Computed values

Crystal  Symmetry  Theory  Volume per atom [Å^3/atom]  observed
C10H9ClN2O6  P-1  r²SCAN+rVV10  10  -
Tl$_{3}$CdFe$_{2}$F$_{9}$  C2, #5  r²SCAN+U  15  -
Ta$_{2}$MnCoIr$_{2}$Zn$_{2}$  P-4m2, #115  r2SCAN meta-GGA  14  -
GeIrSe  P2$_{1}$/c, #14  r2SCAN meta-GGA  18  -
C$_{22}$H$_{20}$Mn$_{2}$N$_{4}$O$_{12}$P$_{2}$  P-1, #2  r²SCAN+rVV10  10  -
Li$_{2}$CaNpCl$_{8}$  P-1, #2  r²SCAN+rVV10  26  -
TiPt2Au  P4/mmm  r2SCAN meta-GGA  16  -
BaUO$_{2}$(PO$_{4}$)F  P2$_{1}$/c, #14  r2SCAN meta-GGA  15  volume = 14.86 Å³/atom (193 K, diffraction)
CrV(PO$_{4}$)$_{2}$  P1, #1  r²SCAN+U  12  -
XeNO$_{3}$F  P2$_{1}$/c, #14  r²SCAN+rVV10  16  -
Nb2Pd9Bi  P4/mmm  r2SCAN meta-GGA  16  -
Sc$_{2}$Hf$_{2}$N$_{3}$  C2/m, #12  r2SCAN meta-GGA  13  -
Sr$_{2}$AgSbO$_{6}$  P2$_{1}$/c, #14  r2SCAN meta-GGA  14  -
AcCm$_{3}$N$_{4}$  Amm2, #38  r2SCAN meta-GGA  17  -
Cs$_{3}$Ce$_{2}$PuTe$_{6}$  C2/m, #12  r²SCAN+rVV10  42  -
Ba$_{2}$Au$_{7}$Sn  P-4m2, #115  r2SCAN meta-GGA  25  -